Task: estimate the GGA-PBEsol result for SrAlSn (space group P63/mmc).
Answer: formation energy from the elements -0.48 eV atom⁻¹

Q: What does LDA give for InB5N6 (space group P-6m2) (remark: doubtful: it includes the strain energy of another functional's geometry)?
A: The formation energy from the elements is 0.21 eV atom⁻¹.

Q: What does GGA-PBE give for Hf2Ta3C5 (space group R-3m, rhombohedral)?
A: The formation energy from the elements is -0.81 eV atom⁻¹.

Q: What does GGA-PBE give for Ba3SiSe (space group Pm-3m)?
A: The formation energy from the elements is -0.55 eV atom⁻¹.

Task: estimate the GGA-PBEsol result for Rb2PbClF6 (space group Fm-3m).
Answer: formation energy from the elements -1.93 eV atom⁻¹

Task: estimate the r²SCAN result for HfSnO4 (space group Cm).
Answer: formation energy from the elements -2.72 eV atom⁻¹

Task: estimate the SCAN result for MnNiP (space group P-62m, hexagonal) (remark: doubtful: it includes the strain energy of another functional's geometry).
Answer: formation energy from the elements -0.60 eV atom⁻¹

Experimentally, MgSiO3 (enstatite (orthorhombic), Pbca) has a formation enthalpy of -1546.8 kJ/mol, or -3.2063 eV/atom (298.15 K).
Q: What does MACE-MPA-0 (machine-learned potential) give for magnesium metasilicate (space group C2/m, monoclinic)?
A: The formation energy from the elements is -2.73 eV atom⁻¹.

When ZnF2 (tetragonal, P42/mnm) is measured, the formation enthalpy is -764 kJ/mol.
Q: What does GGA-PBE give for zinc fluoride (space group Fm-3m, cubic)?
A: The formation energy from the elements is -2.21 eV atom⁻¹.

Task: estimate the GGA-PBE result for Cs2CuAlI6 (space group P4/mmm, tetragonal).
Answer: formation energy from the elements -0.93 eV atom⁻¹

When CaSi (Cmcm) is measured, the formation enthalpy is -99.21 kJ/mol (powder, 298 K, Knudsen effusion mass spectrometry and microbalance).
Task: estimate the MACE-MPA-0 (machine-learned potential) result for calcium monosilicide (space group F-43m, cubic).
Answer: formation energy from the elements 0.69 eV atom⁻¹

Q: What does PET-OMat-S (machine-learned potential) give for Mn2CoPdNi12 (space group I4/mmm, tetragonal)?
A: The formation energy from the elements is -0.04 eV atom⁻¹.

Task: estimate the GGA-PBE result for Fe2Cu9Bi2Sb (space group Amm2, orthorhombic).
Answer: formation energy from the elements 0.21 eV atom⁻¹

Task: estimate the GGA-PBEsol result for SnSb2O6 (space group R3, rhombohedral) (R3 order with 35% unlike pairs).
Answer: formation energy from the elements -1.28 eV atom⁻¹

Q: What does r2SCAN+rVV10 give for Ni3Sn3Si (space group Cm) (remark: doubtful: it includes the strain energy of another functional's geometry)?
A: The formation energy from the elements is -0.20 eV atom⁻¹.

Task: estimate the rev-vdW-DF2 result for CdSiF6 (space group P4/mmm).
Answer: formation energy from the elements -2.40 eV atom⁻¹